[ωB97X] Ba4PBiS (I4mm): calculated bandgap = 4.77 eV
[RPA@PBEsol] MnFe (#221) (remark: doubtful: it includes the strain energy of another functional's geometry): ΔE relative to the CuPt-type structure = -51.17 meV per atom
[HSE06] γ-MoNi3, biaxially strained by +1.6% in the (001) plane: near-Fermi-level density of states (DOS, window half-width ≈ 0.2 eV) = 0.460 states/eV per atom, strain energy = 7.514 meV per atom, average in-plane stress (tensile positive) = 6.677 GPa
[HSE03] cubic perovskite RbCaH3, biaxially strained by +2.4% in the (001) plane (remark: doubtful): directionally averaged hole effective mass (harmonic mean) = 1.931 m0
[HSE06] TlVF8 (#38): electron effective mass m* = 0.55 m0
[WC] Ti3Ru4Ni2Al3 (#156) (remark: doubtful: it includes the strain energy of another functional's geometry): E − E(P-3m1 order, 67% unlike pairs) = 4.089 meV per atom
[r2SCAN] In3PAs2 (P4/mmm): calculated bandgap = 0.00 eV [expt.: In3PAs2 (alloy, F-43m): band gap 0.7 eV (0 K, transmission edge and photoluminescence)]
[optB88-vdW] PtCu15 (P-6m2): calculated bandgap = 0.00 eV
[PBEsol] Ga2Te5 (#87), uniaxial [100] strain of +3%, laterally clamped: strain energy = 3.555 meV per atom, uniaxial tensile stress (negative in compression) = 1.271 GPa
[PBEsol] Ta5W4Co (#123): V/N = 16.0 Å^3/atom
[r2SCAN] Pd8Ni3Pt (#1), +1.6% strain applied along the [100] axis: total magnetic moment per atom = 0.49 μB/atom
[SCAN] ScZn3AlO6 (R3m): directionally averaged hole effective mass (harmonic mean) = 1.170 m0
[r2SCAN] Mn5B2Sn (I4/mcm) (remark: doubtful: it includes the strain energy of another functional's geometry): ΔH_f = -0.06 eV/atom
[r2SCAN+rVV10] Nb2Co4Al3 (P-3m1): total magnetic moment per atom = 0.60 μB/atom
[r2SCAN] Ca2MnSe3 (#63), moments aligned ferromagnetically: electron effective mass m* = 0.66 m0
[LDA] TiNi4Al5 (P4/mmm), +2% biaxial strain in the (001) plane: near-Fermi-level density of states (DOS, window half-width ≈ 0.2 eV) = 0.499 states/eV per atom